Simulation summary

PW91+SOC gives HfSi2C2Sn (space group P3m1) (remark: doubtful: it includes the strain energy of another functional's geometry) an E$_f$ of 0.1 eV per atom.

LDA gives Ba$_2$TiPbO$_6$ (space group Fm$\bar{3}$m) a reciprocal of the direction-averaged inverse hole effective mass of 1.153 m_e, an arithmetic mean of the Voigt and Reuss shear moduli of 95.87 GPa, an E$_{Hill}$ of 239.8 GPa, a c$_{11}$ of 301.0 GPa and a c$_{12}$ of 89.96 GPa.

GW (G0W0@PBE) gives Mg$_2$PI (space group R3m) a calculated min. direct gap of 2.157 eV.

LDA gives Li$_6$BiAs (space group P4/mmm) a cell volume per atom of 16 Å3/atom.

GFN1-xTB (tight binding) gives ZrTi3O8 (space group Cmmm) (-2.4% biaxial strain in the (010) plane, other dimensions held) a reciprocal of the direction-averaged inverse hole effective mass of 0.898 m_e, an energy difference ΔE with respect to the unstrained lattice of 15.98 meV atom⁻¹ and a mean in-plane stress (negative in compression) of -11.73 GPa.

mBJ gives rhombohedral YOF (space group R$\bar{3}$m) (under biaxial strain of +2.4% in the (0001) plane) a calculated min. direct gap of 6.509 eV. Experimentally, unstrained YOF (R-3m) has a band gap of 7.2 eV (powder).

PBEsol gives Sc$_2$InAl$_2$N$_5$ (space group R$\bar{3}$m) (uniaxially strained by +1% along [0001]) (remark: without LO-TO splitting) an ω$_{max}$(Γ) of 707 cm⁻¹.

PBE+rVV10L gives CaSrZr2O6 (space group Pmm2) a calculated band gap of 3.4 eV.

PBE gives HgMg$_2$Se$_3$ (space group P$\bar{3}$m1) an E$_f$ of -0.8 eV per atom.

PBE+U predicts that BaMnC2O6 (space group R-3c) has a largest local magnetic moment (spin contribution) of 4.650 μB.

PBE predicts that ZrTiSi2 (space group Pmm2) (at 10 GPa) (remark: doubtful) has a d$_{max}$ from Ti to its first coordination shell of 2.870 Å.

PBEsol gives a 2D form of SnBi$_2$Te$_4$ a mean nearest-neighbour distance of 3.075 Å, a thickness d from the bottommost to the topmost atom of 11.16 Å, a unit cell dimension a of 4.364 Å and an average distance from the Sn site to its 6 nearest neighbors of 3.124 Å.